Calculations on NiFe7B4 in Cmm2, no. 35 with PET-OMat-S (machine-learned potential) yield a VRH shear modulus G of 119.6 GPa, an aggregate Young's modulus Y (VRH) of 305.9 GPa, a VRH Poisson's ratio of 0.279, a v_L (polycrystal) of 7.183 km/s, a shear sound speed (polycrystalline) of 3.974 km/s and a Debye temperature derived from elastic moduli of 633.5 K. With r²SCAN, we obtain for AgTiAl2 in P-6m2 (on the lattice of AgCuAl2) an electronic density of states near the Fermi level (within about 0.2 eV) of 0.464 states/eV per atom and an average electron speed at the Fermi level of 4.212 10⁵ m/s. With r²SCAN, we obtain for ScAsO4 in I41/a a directionally averaged hole effective mass (harmonic mean) of 1.625 mₑ. Calculations on Ti2SiN in R-3m, no. 166 (+2.25% biaxial strain in the (11-20) plane) with TPSS yield a calculated VBM–CBM gap of 0.00 eV. Calculations on α-Zr in P63/mmc (+0.5% uniaxial strain along [0001]) with GGA-PBE yield a frequency of the lowest Γ-point optical mode (negative values denote imaginary frequencies) of 75.42 cm-1. Calculations on ZrHf3N4 in C2/m, no. 12 with GGA-PBEsol yield an electronic density of states near the Fermi level (within about 0.2 eV) of 0.313 states/eV per atom. With PBE+D3(BJ), we obtain for AuBiSe2 in P3m1, no. 156 a heat of formation of 0.03 eV per atom. With GGA-PBE, we obtain for fluorite-type PbF2 (+1.5% shear strain between [110] and [001]) (remark: without LO-TO splitting) a maximum zone-center phonon frequency (no LO-TO splitting) of 238 cm-1. Experiment gives unstrained PbF2 (Fm-3m) a highest zone-centre phonon of 257 cm⁻¹ (300 K, Raman scattering). With GGA-PBEsol, we obtain for a sheet of VWS2Se2 (+2% uniaxial strain in its plane, at right angles to a shortest lattice vector) a resulting in-plane strain in the transverse direction of -0.424 %. With r²SCAN, we obtain for rock-salt PbSe in Fm-3m (remark: without LO-TO splitting) a maximum zone-center phonon frequency (no LO-TO splitting) of 32 cm-1. In the lab, it shows a zone-centre TO phonon of 44 cm⁻¹ (NaCl type, 77 K). Calculations on wurtzite GaAs in P63mc, no. 186 with PBE+D3(BJ) yield an atomic volume of 23.2 Å³ per atom. Experimentally, GaAs (F-43m) has a volume of 22.59 Å³/atom (diffraction). Calculations on a sheet of InTe (on the lattice of InSe) with DFT-LDA yield an EA of 3.85 eV. With GGA-PBE, we obtain for Mg3Zn5Te8 in Pm, no. 6 a directionally averaged hole effective mass (harmonic mean) of 0.290 mₑ. With rev-vdW-DF2, we obtain for Pb6C5Ge in P3m1, no. 156 (remark: doubtful: the average over energy may be far from the value at the Fermi level itself, and can even change the other way) an electronic density of states near the Fermi level (within about 0.4 eV) of 0.197 states/eV per atom. With revPBE, we obtain for PdHg2Zn in Pmm2, no. 25 a calculated VBM–CBM gap of 0.00 eV. Calculations on GeSi5 in Pmma (at 1.5 GPa) with r²SCAN (remark: without LO-TO splitting) yield a maximum zone-center phonon frequency (no LO-TO splitting) of 516 cm-1.